{"compound": "ZrTi2NbN4", "space_group": "P2/m, monoclinic", "method": "PET-MAD-S 1.6 (machine-learned potential)", "volume per atom [Å³ per atom]": 10.5}
{"compound": "ScSi2TaO8", "space_group": "I-4m2, tetragonal", "method": "DFT-PBEsol", "volume per atom [Å³ per atom]": 10.4}
{"compound": "Ni3Zn3Sn2", "space_group": "Pmm2", "system": "+1% uniaxial strain along [001]", "method": "MACE-MPA-0 (machine-learned potential)", "volume per atom [Å³ per atom]": 14.9}
{"compound": "body-centered cubic Ti", "method": "revPBE", "volume per atom [Å³ per atom]": 17.6, "measured": "volume 17.68 Å³/atom (298 K, diffraction)"}
{"compound": "KLiAu2S2", "space_group": "Amm2, orthorhombic", "system": "under biaxial strain of +1.6% in the (001) plane", "method": "DFT-PBE", "volume per atom [Å³ per atom]": 27.0}
{"compound": "RuRh2CoAl4", "space_group": "P4mm, tetragonal", "method": "DFT-PBEsol", "volume per atom [Å³ per atom]": 12.7}
{"compound": "WC-type VN", "space_group": "P-6m2, hexagonal", "method": "DFT-PBEsol", "volume per atom [Å³ per atom]": 8.4, "measured": "VN (Fm-3m): volume 8.79 Å³/atom (diffraction)"}
{"compound": "TaCo2As12", "space_group": "C2/c", "method": "DFT-PBE", "volume per atom [Å³ per atom]": 18.6}
{"compound": "HfZrN2", "space_group": "P-6m2, hexagonal", "system": "P-6m2 atomic arrangement with 50% mixed pairs", "method": "DFT-PBE", "volume per atom [Å³ per atom]": 11.9}
{"compound": "TiNb2N3", "space_group": "P-3m1, trigonal", "method": "SevenNet-l3i5 (machine-learned potential)", "volume per atom [Å³ per atom]": 10.6}
{"compound": "Y4Ti3SnO14", "space_group": "R-3m", "method": "PET-MAD-S 1.6 (machine-learned potential)", "volume per atom [Å³ per atom]": 12.0}
{"compound": "Co2PtNi", "space_group": "R3m, rhombohedral", "method": "MACE-MPA-0 (machine-learned potential)", "volume per atom [Å³ per atom]": 12.5}
{"compound": "HgMg3S4", "space_group": "Cm, monoclinic", "method": "DFT-PBE", "volume per atom [Å³ per atom]": 24.0}
{"compound": "MgSnO2", "space_group": "P21/m", "system": "+0.5% uniaxial strain along [010]", "method": "DFT-PBEsol", "volume per atom [Å³ per atom]": 15.9}
{"compound": "AgScO2", "space_group": "P63/mmc", "method": "DFT-PBEsol", "volume per atom [Å³ per atom]": 13.6}
{"compound": "Cd3Be3SSe5", "space_group": "P3m1, trigonal", "method": "MACE-MPA-0+D3(BJ) (machine-learned potential)", "volume per atom [Å³ per atom]": 21.8}